First-principles data

cubic perovskite BaMoO3 ((001) in-plane biaxial strain of +3.6%, no out-of-plane cell relaxation) was studied in PBEsol+U (remark: without LO-TO splitting), where its top optical phonon equals 517 cm-1.
Within rVV10, Li2Bi2O2SSe (space group P4mm) (remark: without LO-TO splitting) is found to have a top optical phonon of 459 cm-1.
ordered Sn0.25Si0.75 (space group P-6m2) was studied in HSE06 (remark: without LO-TO splitting), where its top optical phonon equals 476 cm-1.
ordered Mg0.5Hg0.5S (space group P3m1) was studied in r2SCAN (remark: without LO-TO splitting), where its top optical phonon equals 360 cm-1.
Within PBEsol, CsCl-type H4NF (applied [110]–[001] shear of +4.5%) (remark: without LO-TO splitting) is found to have a top optical phonon of 3067 cm-1. As measured, unstrained H4NF (P63mc) has a highest zone-centre phonon of 2876 cm⁻¹ (powder, Raman spectroscopy).
MoInZn2 (space group P4/mmm) was studied in PBEsol (remark: without LO-TO splitting), where its top optical phonon equals 216 cm-1.
α-As2Te3 (space group C2/m) was studied in LDA (remark: without LO-TO splitting), where its top optical phonon equals 194 cm-1. In experiments on As2Te3 (C2/m), the highest zone-centre phonon is 200 cm⁻¹ (alpha, monoclinic, powder, 300 K, Raman spectroscopy).
Cd2HgBe2S5 (space group R3m) was studied in r2SCAN (remark: without LO-TO splitting), where its top optical phonon equals 636 cm-1.
LiBeP (space group P4/nmm) (-0.75% uniaxial deformation along [001]) was studied in PBEsol (remark: without LO-TO splitting), where its top optical phonon equals 628 cm-1.
RaAlInTe4 (space group I222) was studied in PBEsol (remark: without LO-TO splitting), where its top optical phonon equals 302 cm-1.
LiICl2 (space group P63/mmc) was studied in optB88-vdW (remark: without LO-TO splitting), where its top optical phonon equals 290 cm-1.
Mg2WPt3 (space group P4/mmm) was studied in MACE-MPA-0 (machine-learned potential) (remark: without LO-TO splitting), where its top optical phonon equals 280 cm-1.
Zn3Se2Te (space group P3m1) was studied in PBEsol+U+D4 (remark: without LO-TO splitting), where its top optical phonon equals 235 cm-1.
Within HSE06, NbWTiC3 (space group P3m1) (constrained to the NbWSiC3 lattice) (remark: without LO-TO splitting) is found to have a top optical phonon of 767 cm-1.
Pb2CdSnSe4 (space group R3m) (+1.6% uniaxial deformation along [0001]) was studied in r2SCAN (remark: without LO-TO splitting), where its top optical phonon equals 160 cm-1.
Within PBEsol, ordered Hf0.2Zr0.8 (space group Immm) (remark: without LO-TO splitting) is found to have a top optical phonon of 170 cm-1.
Pb2TiNbO6 (space group P4/mmm) was studied in HISS (remark: without LO-TO splitting), where its top optical phonon equals 616 cm-1.
NiZnTe (space group F-43m) was studied in PBEsol (remark: without LO-TO splitting), where its top optical phonon equals 170 cm-1.
Within HSE06, diplatinum silicide (Pt2Si) (space group Fm-3m) (remark: without LO-TO splitting) is found to have a top optical phonon of 328 cm-1.
β-silicon nitride (space group P63/m) (+2% uniaxial deformation along [0001]) was studied in r2SCAN (remark: without LO-TO splitting), where its top optical phonon equals 1051 cm-1. Measurements on unstrained Si3N4 (beta, P63/m) find a highest zone-centre phonon of 1045 cm⁻¹ (ceramic, 300 K, micro-Raman).
Within PBEsol, TiCuAu (space group I4mm) (remark: without LO-TO splitting) is found to have a top optical phonon of 260 cm-1.
Within MACE-MPA-0 (machine-learned potential), LuAuSi (space group P63mc) (remark: without LO-TO splitting) is found to have a top optical phonon of 272 cm-1.
Within PET-OMAD-S (machine-learned potential), CdHgZn2S4 (space group P-42m) (+1.8% shear strain between [110] and [001]) (remark: without LO-TO splitting) is found to have a top optical phonon of 302 cm-1.
Within PBEsol, W3Rh (space group Pm-3n) (remark: without LO-TO splitting) is found to have a top optical phonon of 261 cm-1.
Within PBEsol, TaWRu4Pt2 (space group I4/mmm) (remark: without LO-TO splitting) is found to have a top optical phonon of 255 cm-1.
Within HSE06, MgY2Co2 (space group Immm) (P = 1.5 GPa) (remark: without LO-TO splitting) is found to have a top optical phonon of 275 cm-1.
Cu2ScAlSe4 (space group I-42m) (+0.5% (001) biaxial strain) was studied in r2SCAN (remark: without LO-TO splitting), where its top optical phonon equals 349 cm-1.
Ga4N2AsSb (space group P3m1) was studied in r2SCAN (remark: without LO-TO splitting), where its top optical phonon equals 698 cm-1.
PdPtH6 (space group R-3) was studied in PBEsol (remark: without LO-TO splitting), where its top optical phonon equals 1988 cm-1.
MnNiCu2 (space group I4/mmm) (constrained to the MnPtCu2 lattice) was studied in SevenNet-0 (machine-learned potential) (remark: without LO-TO splitting), where its top optical phonon equals 175 cm-1.
KSnH (space group Ama2) (-2% (001) biaxial strain) was studied in PBEsol (remark: without LO-TO splitting), where its top optical phonon equals 1485 cm-1.
Within PET-OMAD-S (machine-learned potential), PtZnIn (space group F-43m) (remark: without LO-TO splitting) is found to have a top optical phonon of 160 cm-1.